DFT results

MACE-MPA-0 (machine-learned potential) run on A15 Mo3Al in Pm-3n, Ru_Al, site fraction 1/8 finished: substitution energy = 1.32 eV
MACE-MPA-0 (machine-learned potential) run on niobium monocarbide in P63/mmc, (0001)-oriented surface, 8.9 Å thick film finished: surface energy = 2.03 J/m² [experiment: NbC (Fm-3m): mean surface energy 2.35 J/m²]
DFT (PBE) run on zincblende cadmium selenide in F-43m, (110)-oriented surface, 10.7 Å thick film finished: ionization potential = 5.58 eV [experiment: CdSe (phase not stated): ionisation energy 6.62 eV (single crystal, (110) face, 1x1 surface)]
DFT (PBEsol) run on Rb2Zr3OF12 in R-3m finished: lattice constant a = 7.717 Å, lattice constant c = 29.77 Å [experiment: a = 7.719, c = 29.63 Å (diffraction)]
DFT (PBEsol) run on Ag2ZnSiO4 in Pc, Ga substituting for Si, 1 in 4 finished: calculated widest gap near the Fermi level = 0.482 eV, calculated gap between filled and empty levels = 0.000 eV
DFT (PBE) run on cubic perovskite SrNbO3 in Pm-3m finished: density of states within about 0.4 eV of the Fermi level = 0.250 states/eV per atom
TPSS run on TiSi3C4 in P3m1, (11-20)-oriented surface, 7.8 Å thick film finished: electron affinity = 3.76 eV
rev-vdW-DF2 run on TiWRh2 in P4/mmm, (110)-oriented surface, 9.8 Å thick film (remark: doubtful: it includes the strain energy of another functional's geometry) finished: surface energy = 2.84 J/m²
DFT-LDA run on Sb2SeTe2 in R3m (remark: doubtful: it includes the strain energy of another functional's geometry) finished: formation energy = -0.15 eV per atom
DFT-LDA run on Cd2HgCl6, V_Cl⁰ (next to 3 Cd) in a sheet, 27-atom supercell (remark: doubtful) finished: work function = 5.32 eV
r2SCAN meta-GGA run on BaH2 in Pnma finished: lattice constant a = 6.792 Å, lattice constant b = 4.147 Å, lattice constant c = 7.852 Å [experiment: a = 6.782, b = 4.16, c = 7.843 Å (orthorhombic cotunnite-type, 298 K, Pnma setting, neutron powder diffraction, on the paper's own axes)]
DFT-LDA run on AgCu5Sn2 in Pmm2 finished: density of states within about 0.4 eV of the Fermi level = 0.263 states/eV per atom
DFT (PBE) run on 3R-tungsten disulfide in R3m finished: mean electron effective mass = 0.58 electron masses
DFT-LDA run on B33 NiTi finished: density of states within about 0.2 eV of the Fermi level = 0.689 states/eV per atom
DFT (PBEsol) run on PbSnSe2 in R-3m, (11-20)-oriented surface, 6.4 Å thick film finished: mean distance to the nearest neighbour = 2.889 Å, distance between the film's outermost nuclei = 4.077 Å, shortest distance between two atoms = 2.834 Å
r2SCAN+D3(BJ) run on TlGaSeTe in R3m, nanosheet, N = 2 layers (remark: doubtful) finished: electron affinity = 3.77 eV